First-principles data

Within HSE06, beta-Zr2N2S is found to have a computed band gap of 1.4 eV. In the lab, Zr2N2S (P63/mmc) shows an optical gap of 2.9 eV (film, nanostructure, 99 nm, ellipsometry). monoclinic AlNbO4 (C2/m) was studied in DD-r2SCANH with spin-orbit coupling, where its computed band gap equals 6.3 eV.